crystal	space group	case	lab value	theory	remark	result
trigonal InSnCrCl6	P3, no. 143	-	-	r²SCAN+rVV10	-	m_e* 1.59 mₑ
tetragonal CoNi3Cu4	P-4m2, no. 115	-	-	PBEsol+DMFT	-	theoretical VBM–CBM gap 0.00 eV
monoclinic Sr2AuZn	P21/m, no. 11	under biaxial strain of +1.5% in the (001) plane	-	PET-MAD-S 1.6 (machine-learned potential)	-	volume per atom 30.6 Å3/atom
BaSi4O9	C2	-	-	BLYP	doubtful	directionally averaged hole effective mass (harmonic mean) 2.207 mₑ
monoclinic hafnium oxide	P21/c, no. 14	[010]–[001] shear strain: +1.5%	unstrained HfO2 (monoclinic, P21/c): smallest direct gap = 5.61 eV (powder, 300 K, diffuse reflectance)	hybrid DFT (HSE06)	-	theoretical lowest direct band-gap energy E_dir 5.774 eV; directionally averaged hole effective mass (harmonic mean) 2.417 mₑ; strain energy per atom 0.846 meV per atom; σ_shear 1.596 GPa
orthorhombic nitrous oxide	Pnma, no. 62	-	-	DD-RSH-CAM	-	theoretical lowest direct band-gap energy E_dir 11.42 eV
tetragonal TaSn	I4/mmm, no. 139	fixed VSn cell	-	DFT (r2SCAN)	-	mean density of states in a window of roughly ±0.2 eV centred on E_F 0.761 states/eV per atom; mean carrier speed at the Fermi energy 4.021 10⁵ m/s
hexagonal TiPtAl	P63/mmc, no. 194	-	-	DFT (LDA)	-	theoretical VBM–CBM gap 0.00 eV
rhombohedral Mo3Co3Cu	R3m, no. 160	under 16 GPa pressure	-	DFT-PBEsol	-	mean density of states in a window of roughly ±0.2 eV centred on E_F 1.061 states/eV per atom; spin polarization P close to the Fermi level -0.10 %; maximum site-projected spin moment 0.663 μ_B
trigonal Y2O	P-3m1, no. 164	fixed Sc2O cell	-	WC	-	mean density of states in a window of roughly ±0.2 eV centred on E_F 0.912 states/eV per atom; mean carrier speed at the Fermi energy 2.464 10⁵ m/s
rhombohedral Ge3Pb6C	R3m, no. 160	-	-	LAK	-	theoretical VBM–CBM gap 0.00 eV
tetragonal NaCuPS4	I-4, no. 82	-	-	DFT (r2SCAN)	-	magnetic moment per atom 0.14 μB/atom